| compound | symmetry | case | method | theoretical band gap [eV] | measured |
|---|---|---|---|---|---|
| tetragonal Cl4Cs2I2Sn | #139 | - | revM11 | 6.94 | - |
| gamma-CuTi-type AgTi | - | uniaxial strain ε = +0.8% along [110] | HISS | 0.00 | - |
| trigonal As2LaMg2 | #164 | - | HSE12 | 0.00 | - |
| tetragonal C3Si5 | #121 | - | PBE0 | 1.59 | - |
| Sr2Lu2AgAuS6 | Amm2 | - | LDA | 1.68 | - |
| rhombohedral GaPt3 | #166 | - | mBEEF | 0.00 | - |
| tetragonal Ga3Ru | #136 | - | PBEsol | 0.32 | - |
| 2H-tungsten diselenide | - | - | HSE06+D3(BJ) | 1.49 | band gap 1.2 eV (2H, bulk, indirect) |
| Ba2AlBiO6 | Fm-3m | on the lattice of Ba2ScBiO6 | revM06 | 2.32 | - |
| cubic MoPt2 | #227 | - | LDA | 0.00 | - |
| rhombohedral Ga6InP7 | #160 | - | PBEsol | 1.12 | - |
| orthorhombic MgS2Zn | #33 | biaxially strained by +1% in the (001) plane, cell otherwise fixed | HISS | 4.45 | - |
| trigonal Ag2CuPt3 | #164 | uniaxial strain ε = +2% along [11-20] | HSE06 | 0.00 | - |
| tetragonal AlIn4Sb5 | #82 | - | vdW-DF-cx | 0.00 | - |
| orthorhombic Al2MoTi | #44 | - | HSE06 | 0.00 | - |
| trigonal CaP2Zn2 | #164 | uniaxial strain ε = +1.5% along [11-20] | optB88-vdW | 0.79 | - |
| orthorhombic HfIn3Pt3Zr2 | #38 | - | BEEF-vdW | 0.00 | - |
| TiCoSi | P-62m | +2.4% uniaxial strain along [11-20] | rSCAN | 0.00 | - |
| beta-AgMgSb | - | - | HSE06 | 0.00 | AgMgSb (I-4c2): band gap 0.16 eV (estimate from experiment) |
| trigonal InNaSe2 | #164 | - | MN15-L | 1.85 | - |
| trigonal C2Mo3N2Ti | #164 | - | optB88-vdW | 0.00 | - |
| tetragonal Ge2LaMgRh | #119 | - | LDA (VWN) | 0.00 | - |
| TaNi2Al | Fm-3m | +1% biaxial strain in the (001) plane | PBEsol | 0.00 | unstrained TaNi2Al (Heusler, Fm-3m): band gap 0 eV (a metal, no gap) |
| monoclinic Ba5SSe3SrTe2 | #8 | - | HSE06 | 2.49 | - |